Simulation summary

crystal & symmetry & case & method & remark & result & measured \\
\hline
Cd₅ZnS₅Se & P2, no. 3 & - & DFT (LDA) & - & orientationally averaged effective hole mass (harmonic average) 0.258 m0 & - \\
ordered HgS₀.₅Se₀.₅ & P6₃mc, no. 186 & - & DFT-PBEsol & - & atomic volume 27.3 Å3/atom & - \\
ordered In₀.₇₅Ga₀.₂₅P & P4̄3m, no. 215 & under uniaxial strain of -2% in the [111] direction & PBE0@PBE & - & calculated VBM–CBM gap 2.25 eV & In0.75Ga0.25P (P63mc): band gap = 1.6 eV (nanostructure, 10 K, photoluminescence assigned to band-to-band emission) \\
Sr3ZrHf2O9 & P4/mmm & -0.75% biaxial strain in the (110) plane & DFT-r2SCAN & - & ΔE vs. the undeformed cell 1.835 meV/atom; avg. in-plane stress (+ = tension) -2.645 GPa & - \\
Tl₂SbBi & P4/mmm, no. 123 & - & DFT-PBEsol & - & atomic volume 29.0 Å3/atom & - \\
Al4TeSe2S & P3m1 & - & PBE+D3(BJ) & - & K0 30 GPa & - \\
ordered Hg₀.₅Zn₀.₅S & P3m1, no. 156 & at the lattice parameters of HgZnSe₂ & DFT-HSE06 & - & calculated VBM–CBM gap 0.69 eV & - \\
Fe2Ni & Cmme & - & DFT-PBEsol & - & formation energy per atom 0.02 eV per atom & - \\
CuAlI4 & - & sheet & HSE03 & - & calculated lowest direct bandgap 1.749 eV & - \\
Sr₂BiNbO₆ & Amm2, no. 38 & - & DFT-PBE & - & atomic volume 23.9 Å3/atom & - \\
ordered Ge₁.₅Si₁.₅N₄ & R3, no. 146 & ε_biax = +1% in the (0001) plane, all other strains zero & MACE-MPA-0 (machine-learned potential) & - & ΔE vs. the undeformed cell 3.493 meV/atom; avg. in-plane stress (+ = tension) 5.067 GPa & - \\
YLuSe₂F₂ & R3̄m, no. 166 & biaxially strained by +1.6% in the (0001) plane & DFT-PBEsol & - & atomic volume 20.6 Å3/atom & - \\
Ba₂MnReSb₄ & I4̄m2, no. 119 & - & DFT-PBE & - & net spin moment 0.33 μB per atom & - \\
2H-Si₀.₅Ge₀.₅ & - & biaxially strained by +2.4% in the (101̄0) plane & DFT-r2SCAN & - & ΔE vs. the undeformed cell 14.52 meV/atom; avg. in-plane stress (+ = tension) 4.510 GPa & - \\
YbC6 & P63/mmc & - & DFT-PBEsol & without LO-TO splitting & highest Γ-point phonon frequency 1505 cm⁻¹ & highest zone-centre phonon = 1515 cm⁻¹ (stage-1 graphite intercalation compound, 300 K, micro-Raman) \\
Sc₂AlN₃ & P3̄m1, no. 164 & under uniaxial strain of -0.8% in the [0001] direction & DFT-PBE & - & ΔE vs. the undeformed cell 1.021 meV/atom; uniaxial stress σ (positive in tension) -3.511 GPa & - \\
SrMgI₄ & R3̄m, no. 166 & - & PET-MAD-S 1.6 (machine-learned potential) & - & lowest zone-center optical phonon frequency (negative if imaginary) -146.0 cm⁻¹ & - \\
ZrP2S6 & Fdd2 & - & DFT-PBEsol & - & atomic volume 27.5 Å3/atom & - \\
Ba₂TiSnO₆ & P4/mmm, no. 123 & - & HSEsol & - & calculated VBM–CBM gap 3.07 eV & - \\
GeSi₂ & Cm, no. 8 & under uniaxial strain of +2% in the [010] direction & DFT-PBE & - & calculated VBM–CBM gap 0.30 eV & - \\
Ru₇Pt₃ & Amm2, no. 38 & under uniaxial strain of -2.4% in the [001] direction & PET-MAD-S 1.6 (machine-learned potential) & - & ΔE vs. the undeformed cell 9.541 meV/atom; uniaxial stress σ (positive in tension) -9.099 GPa & - \\
ordered InSb₀.₇₅P₀.₂₅ & P4̄3m, no. 215 & at the lattice parameters of In₄As₃P & PBEsol+SOC & doubtful: the gap is so narrow that the bands may be crossed or inverted & calculated VBM–CBM gap 0.04 eV & - \\
wurtzite gallium antimonide & P6₃mc, no. 186 & - & PW91 & - & calculated VBM–CBM gap 0.00 eV & GaSb (P63mc): band gap = 0.84 eV (nanostructure, monochromated valence EELS onset) \\
Rb2Ba3Sr3 & R3m & - & SevenNet-0 (machine-learned potential) & - & elastic stiffness c44 5.42 GPa & - \\